First-principles data

LiCaAs (space group P4/nmm, #129); r2SCAN+rVV10; magnetic moment 0.0 Bohr magnetons per atom
triclinic RhBi2; r2SCAN+rVV10; mass per unit volume 11.34 g/cm^3; ΔE vs. competing phases 20 meV atom⁻¹; cohesion energy 3.85 eV atom⁻¹; density of states at the Fermi level 0.18 per eV per atom; vs measured: RhBi2 (arsenopyrite, P21/c): density = 11.86 g/cm³ (298 K)
ScHf6N9 (space group C2/m, #12); r²SCAN; ΔH_f -1.9 eV atom⁻¹
Sc2Ru3Sn2 (space group I4/mmm, #139), (001) slab; r²SCAN; surface energy per unit area 0.6 J m⁻²
Li3LaSb2 (space group P-3m1, #164), (01-11) slab; r²SCAN; surface energy per unit area 0.5 J m⁻²
SrPbO3 (space group R-3); r²SCAN; ΔH_f -1.9 eV atom⁻¹; vs measured: SrPbO3 (Pnma): formation enthalpy = -949.4 kJ/mol (powder, 298.15 K, isoperibol solution calorimetry in 6M HCl)
Hf5Ge3 (space group P63/mcm), (0001) surface; r²SCAN; E_vac − E_F 3.5 eV
SrSiO2(OH)2 (space group Fdd2, #43); HSE06; N_v*K* (electrons, HSE06) 1; HSE06 conduction-band effective mass in the light-mass direction 0.43 m₀; maximum eigenvalue of the electron effective mass tensor at the HSE06 level 0.47 m₀; smallest HSE06-calculated vertical energy difference between the electron band and the next band near the CB edge 1.39 eV; assured electron Fermi-surface complexity factor N_v*K* at the HSE06 level 1; assured electron density-of-states effective mass (HSE06) 0.44 m₀
CuAlP4 (space group P21/c); r²SCAN; ΔH_f -0.3 eV atom⁻¹
A15 Mo3Ga; r²SCAN; mass per unit volume 9.85 g/cm^3; ΔE vs. competing phases -120 meV atom⁻¹; cohesion energy 5.11 eV atom⁻¹; density of states at the Fermi level 0.44 per eV per atom
Y5Bi2Te4 (space group R-3m, #166); r2SCAN+rVV10; calculated band gap 0.0 eV
CaSc2Te4 (space group Pnma, #62); r²SCAN; compression modulus 48 GPa
La2GaAlO6 (space group R-3, #148); HSEsol; calculated band gap 5.8 eV
Cs3K(TeO3)2 (space group P-3m1, #164); r2SCAN+rVV10; mass per unit volume 4.54 g/cm^3; ΔE vs. competing phases -3 meV atom⁻¹; cohesion energy 3.78 eV atom⁻¹
BaSrRu4As4 (space group P4/mmm, #123); r²SCAN; mass per unit volume 7.46 g/cm^3; ΔE vs. competing phases 1 meV atom⁻¹; cohesion energy 4.84 eV atom⁻¹; density of states at the Fermi level 0.33 per eV per atom
ScH2Br (space group P21/m, #11); r²SCAN; mass per unit volume 3.08 g/cm^3; cohesion energy 3.49 eV atom⁻¹